Calculated properties

[r2SCAN] SmCa4AsS4 (space group I4/m) (remark: 4f levels left out): theoretical smallest direct gap = 1.21 eV, theoretical electronic band gap Eg with SOC included = 1.19 eV
[HSE06] La2TeO6 (space group P321): theoretical smallest direct gap = 4.73 eV, theoretical electronic band gap Eg with SOC included = 4.72 eV [experiment: La2TeO6 (P212121): band gap 4.3 eV (powder, diffuse reflectance), optical gap 4.3 eV (roughly, at an unstated temperature, from a diffuse-reflectance Tauc plot, on a powder)]
[HSE06] BiLaOS2 (space group C2/m): theoretical smallest direct gap = 1.29 eV [experiment: BiLaOS2 (layered BiS2-type, P4/nmm): band gap 1.1 eV (ceramic, 300 K, ultraviolet photoemission)]
[r2SCAN] Sn2GeO4 (space group P4_2/mbc): theoretical smallest direct gap = 1.84 eV
[HSE06] Ta2CdF12 (space group P-1): theoretical smallest direct gap = 8.27 eV
[HSE06] Cr5MgS8 (space group I-4m2): theoretical smallest direct gap = 1.72 eV
[HSE06] orthorhombic LaScO3 (space group Pnma): theoretical smallest direct gap = 5.85 eV [experiment: band gap 6.0 eV (onset of optical conductivity)]
[HSE06] UBa2O5 (space group Pnma): theoretical smallest direct gap = 3.92 eV
[HSE06] TaAlRbO3F3 (space group Ima2): theoretical smallest direct gap = 6.54 eV
[HSE06] ordered Cd0.25Zn0.75Te (space group P-43m): theoretical smallest direct gap = 2.04 eV, theoretical electronic band gap Eg with SOC included = 1.74 eV
[HSE06] Bi2SCl4 (space group P2_1/m): theoretical smallest direct gap = 2.63 eV, theoretical electronic band gap Eg with SOC included = 2.13 eV
[HSE06] Ba2Sc2B4O11 (space group P2_1/c): theoretical smallest direct gap = 6.07 eV
[r²SCANh] HgK2Se (space group Fm-3m): theoretical smallest direct gap = 2.66 eV, theoretical electronic band gap Eg with SOC included = 2.41 eV, ρ_calc = 4.74 g/cm³, formation energy ΔEcp relative to the most competing phases = 50 meV per atom
[HSE06] kesterite SnMgCu2Se4: theoretical smallest direct gap = 0.97 eV, theoretical electronic band gap Eg with SOC included = 0.89 eV
[r2SCAN] SnTiF6 (space group P2_13): theoretical smallest direct gap = 3.78 eV
[HSE06] Ga2GeSe4 (space group P2_1): theoretical smallest direct gap = 2.28 eV